DFT results

MnOBr, two-dimensional (2D) nanosheet | r²SCAN | magnetic moment per atom: 1.33 μB per atom
Au (space group Fm$\bar{3}$m, No. 225) | PBEsol (remark: doubtful) | bulk modulus B$_{0}$: 176 GPa; vs observed: bulk modulus = 171.7 GPa (298 K, adiabatic, from single-crystal constants)
Sc$_{2}$Ge$_{2}$Te$_{5}$ (space group P$\bar{3}$m1, No. 164), -0.5% uniaxial deformation along [11$\bar{2}$0] | rev-vdW-DF2 | V/N: 28.5 Å³ per atom
CdAs$_{2}$ (space group I4$_{1}$22, No. 98), +2% biaxial strain parallel to (001), zero out-of-plane strain | PBEsol+D3(BJ) | calculated min. direct gap: 0.845 eV
Fe$_{7}$Ge$_{4}$ (space group P$\bar{6}$m2, No. 187), (11$\bar{2}$0) biaxial strain, ε = -0.5% | PBE | magnetic moment per atom: 1.17 μB per atom
In3PAs2 (space group Imm2) | LDA (remark: doubtful) | Hill shear modulus: 27.32 GPa | Hill-averaged Young's modulus: 71.66 GPa | polycrystalline Poisson's ratio ν (Hill average): 0.311 | estimated Vickers hardness (empirical correlation): 4.126 GPa | polycrystalline longitudinal sound velocity: 4.269 km/s | transverse wave speed c$_{T}$ in a polycrystalline solid: 2.235 km/s
CaTi4P6O24 (space group R-3) | PBEsol (remark: doubtful) | reciprocal of the direction-averaged inverse hole effective mass: 6.293 m₀
CsCl-type CoSi, at 1.5 gigapascals | r²SCAN | calculated band gap E$_{g}$: 0.00 eV
hexagonal WO3 (space group P6/mmm) | PBEsol (remark: doubtful: it includes the strain energy of another functional's geometry) | total-energy difference E − E_P21/c: 21.45 meV atom⁻¹
ReW$_{3}$Se$_{8}$ (space group P$\bar{6}$m2, No. 187), +1.6% uniaxial deformation along [11$\bar{2}$0] | LDA | density of states within about 0.4 eV of the Fermi energy: 0.256 states/eV per atom | maximum atom-resolved spin moment: 0.000 Bohr magnetons
Mo$_{2}$W$_{2}$S$_{3}$Se$_{5}$ (space group Pm, No. 6) | GFN1-xTB (tight binding) | V/N: 18.5 Å³ per atom
KLaIrO4 (space group I4mm) | PBE | density: 7.314 g/cm³ | ⟨d$_{NN}$⟩: 2.127 Å | lattice constant a: 3.946 Å | cell length c: 12.66 Å | avg. NN distance at the K site (9 neighbors): 2.785 Å
Al$_{2}$MgS$_{4}$ (space group Pnma, No. 62) | PBEsol | longest S–X distance (X = first-shell neighbor): 2.629 Å
ZnPbTe$_{2}$, two-dimensional (2D) nanosheet, isotropic in-plane strain of +0.5% | AM05 (remark: without LO-TO splitting) | ω$_{max}$(Γ): 203 cm^-1
SiO$_{2}$ (space group P6$_{2}$22, No. 180) | LDA (remark: doubtful: it includes the strain energy of another functional's geometry) | total-energy difference E − E_P6322: -3.43 meV atom⁻¹
Mo3ReS8 (space group P-6m2), -2.4% biaxial strain in the (0001) plane | GFN1-xTB (tight binding) (remark: doubtful: it relaxed to a cell whose proportions differ from the given one's by over 8%) | V/N: 17.0 Å³ per atom
Ni$_{2}$CoSi$_{6}$ (space group P$\bar{3}$m1, No. 164), +2.4% uniaxial deformation along [0001] | PBEsol (remark: doubtful) | ΔE vs. the undeformed cell: 5.985 meV atom⁻¹
CdHgSe$_{2}$ (space group P3m1, No. 156) | Stillinger-Weber (force field) | Hill shear modulus: 24.62 GPa | Hill-averaged Young's modulus: 63.89 GPa | single-crystal elastic constant C11: 87.38 GPa | single-crystal elastic constant C12: 36.97 GPa | single-crystal elastic constant C13: 33.35 GPa | single-crystal elastic constant C33: 91.06 GPa
NdGa (space group Cmcm), -2% biaxial strain in the (010) plane | PBE | density of states within about 0.2 eV of the Fermi energy: 2.393 states/eV per atom | ⟨v$_{F}$⟩: 1.202 10⁵ m/s | electron spin polarization in an energy window around E$_{F}$: 53.19 % | maximum atom-resolved spin moment: 3.172 Bohr magnetons | ΔE vs. the undeformed cell: 5.881 meV atom⁻¹ | average in-plane stress (σ$_{xx}$ + σ$_{yy}$)/2 (tensile > 0): -1.659 GPa
Mg$_{2}$SSe (space group P$\bar{4}$m2, No. 115), -1% uniaxial deformation along [110] | CHGNet 0.3.0 (machine-learned potential) | V/N: 25.1 Å³ per atom
CoPt2Si6 (space group I4/mmm), on the lattice of CoNi2Si6 | PW91 | density of states within about 0.2 eV of the Fermi energy: 0.128 states/eV per atom
Ti$_{4}$GeSi$_{7}$ (space group C2, No. 5), under +2.4% shear between [001] and [010] | SevenNet-0 (machine-learned potential) | ΔE vs. the undeformed cell: 1.144 meV atom⁻¹ | σ$_{shear}$: 1.049 GPa
SnSi$_{4}$Ge$_{5}$ (space group Cm, No. 8), +2.4% strain along the [001] axis, no transverse cell relaxation | PBEsol | ⟨d$_{NN}$⟩: 2.440 Å | shortest Ge–neighbor distance in the first coordination shell: 2.405 Å | longest Ge–X distance (X = first-shell neighbor): 2.664 Å
BiSbS$_{2}$I$_{2}$ (space group Pmn2$_{1}$, No. 31) | GW (G₀W₀@PBE) | calculated band gap E$_{g}$: 2.19 eV
rock-salt VC (space group Fm-3m) | GFN1-xTB (tight binding) (remark: without LO-TO splitting) | ω$_{max}$(Γ): 434 cm^-1
Ge$_{4}$ScBi$_{3}$Te$_{10}$ (space group Pm, No. 6) | PET-MAD-S 1.6 (machine-learned potential) (remark: without LO-TO splitting) | ω$_{max}$(Γ): 207 cm^-1
Na$_{3}$Sb (space group Pmm2, No. 25), +1.6% uniaxial deformation along [010] | SevenNet-l3i5 (machine-learned potential) | V/N: 28.7 Å³ per atom; vs observed: unstrained Na3Sb (P63/mmc): volume = 29.48 Å³/atom (diffraction)
Co$_{2}$GeSi (space group P2$_{1}$, No. 4), +2.4% strain along the [001] axis, no transverse cell relaxation | PET-MAD-S 1.6+D3(BJ) (machine-learned potential) | lowest ω$_{opt}$(Γ) (< 0 if imaginary): 116.7 cm^-1
GaAlP$_{2}$ (space group P$\bar{3}$m1, No. 164) | PBEsol+D3(BJ) | density of states within about 0.2 eV of the Fermi energy: 0.304 states/eV per atom
Al2AsN (space group Cm), -0.5% biaxial strain in the (010) plane | r²SCAN | longest N–X distance (X = first-shell neighbor): 2.052 Å | ε$_{zz}$ (z normal to the (010) plane): 0.330 %
ZnCd$_{3}$Se$_{4}$ (space group P3m1, No. 156), +1.5% uniaxial deformation along [11$\bar{2}$0] | PW91 | reciprocal of the direction-averaged inverse hole effective mass: 0.199 m₀
CoW$_{7}$ (space group C2/m, No. 12), fixed W$_{7}$Mo cell | LDA | density of states within about 0.2 eV of the Fermi energy: 0.823 states/eV per atom | electron spin polarization in an energy window around E$_{F}$: -16.57 % | maximum atom-resolved spin moment: 1.218 Bohr magnetons